DFT results

rutile germania(100) surface in P4$_2$/mnm, tetragonal, thickness t = 13.3 Å / GGA-PBEsol / electron affinity: 6.32 eV
SnGe4Si in Imm2 / GGA-PBEsol (remark: doubtful) / Debye temperature from elastic wave velocities: 325.8 K
rhombohedral GaAlO$_3$(11$\bar{2}$0) surface in R3c, rhombohedral, thickness t = 7.3 Å / HSE06@PBE / calculated energy gap: 3.96 eV; vs measured: GaAlO3 (alloy, R-3c): band gap 6.45 eV (film, XPS energy-loss onset)
L10 MnGa in P4/mmm / AM05 / magnetic moment per atom: 1.28 Bohr magnetons per atom
M'-type yttrium tantalate, neutral vacancy on the Y sublattice (V$_{\mathrm{Y}}$), 24 atoms per supercell / HSE06@PBE / calculated widest band gap in the vicinity of the Fermi level: 3.387 eV / calculated electronic gap between occupied and empty levels: 0.954 eV / net spin magnetic moment per cell: 3 μ_B / max. atomic spin moment m$_s$: 0.311 μ_B; vs measured: YTaO4 (P2/c): optical gap 5.1 eV (at an unstated temperature, from absorption and luminescence, on a powder)
indium antimonide(110) surface, thickness t = 9.2 Å / GGA-PBEsol / avg. NN distance r$_{NN}$: 2.814 Å / film thickness measured between the outermost atomic centers: 7.557 Å / shortest interatomic contact: 2.802 Å
trigonal ordered GaTe$_{0.75}$S$_{0.25}$ in P3m1, trigonal, Bi dopant on a S site (Bi$_{\mathrm{S}}$), site fraction 1/4 / PBE+D3(BJ) / a-axis length: 4.013 Å / unit-cell parameter c: 16.39 Å / average distance from the dopant site to its 3 nearest neighbors: 2.714 Å / relative change in volume per atom: 2.068 %
tetragonal Ni$_3$Zn$_2$Ga in P4/mmm, tetragonal / GGA-PBE / formation energy per atom: -0.29 eV atom⁻¹
rhombohedral SnCSi$_6$ in R3m, rhombohedral, Al dopant on a C site (Al$_{\mathrm{C}}$), site fraction 1/4 / LAK (remark: doubtful: it includes the strain energy of another functional's geometry) / substitution energy E$_{sub}$: -1.58 eV
Sn3Se2S2O2, sheet / HSE03 / electron affinity: 4.45 eV
tetragonal Zr$_3$Ga$_2$(100) surface in P4/mbm, tetragonal, thickness t = 7.3 Å / GGA-PBE / work function: 3.26 eV
orthorhombic CsRb$_3$Na$_2$O$_6$ in Pmm2, orthorhombic / r2SCAN meta-GGA / directionally averaged hole effective mass (harmonic mean): 5.087 m0
SnSiO4 in P-421m, (100) surface, 9.1 Å film / PBEsol+D3(BJ) / IP: 7.35 eV
monoclinic Sn$_4$Si$_3$Ge$_5$ in Cm, monoclinic / DFT-LDA (remark: doubtful: it includes the strain energy of another functional's geometry) / formation energy per atom: 0.08 eV atom⁻¹
Janus SnSSe, 2D slab, 1L / HSE06@PBE (remark: doubtful) / electron affinity: 4.85 eV
rock-salt sodium iodide / HSE06 hybrid DFT / calculated min. direct gap: 4.710 eV; vs measured: band gap 5.9 eV (at an uncertain temperature)